Computed values

| compound | symmetry | system | method | result | experiment |
|---|---|---|---|---|---|
| ordered In₂Se₂.₅S₀.₅ | I-4m2, no. 119 | - | r²SCAN+rVV10 | elastic shear modulus 18 GPa; Young's modulus E 48 GPa | - |
| Rb2GeBr4 | P-1 | - | r2SCAN | formation energy -1.4 eV atom⁻¹ | - |
| OsSbS | Fdd2, no. 43 | - | DD-RSH-CAM with spin-orbit coupling | calculated DD-RSH-CAM E_g(min. direct) − E_g(fundamental) 0.32 eV | - |
| NiMnO₃ | Ibca, no. 73 | - | HSE06 | calculated lowest direct bandgap 2.17 eV; ρ_calc 5.58 g/cm3; energy above the lowest-energy combination of other phases 109 meV per atom | NiMnO3 (rhombohedral, R-3): band gap 2.2 eV (nanostructure, UV-visible absorption) |
| Ca₇Ge₉O₂₄ | P1, no. 1 | neutral vacant germanium site (VGe) | r2SCAN | ΔM_tot per vacancy 0.00 μB | - |
| Tl₁₅Sr₁₆AuBr₃₂Cl₁₆ | Cm, no. 8 | - | r²SCAN+rVV10 | atomic volume 33 Å³/atom | - |
| Ra2BaSrRu2O9 | P63/mmc | - | r2SCAN | ρ_calc 7.13 g/cm3; energy above the lowest-energy combination of other phases -1 meV per atom; cohesive energy 5.27 eV atom⁻¹ | - |
| WNiP₂ | P6₃/mmc, no. 194 | - | r2SCAN | elastic shear modulus 122 GPa; Young's modulus E 304 GPa | - |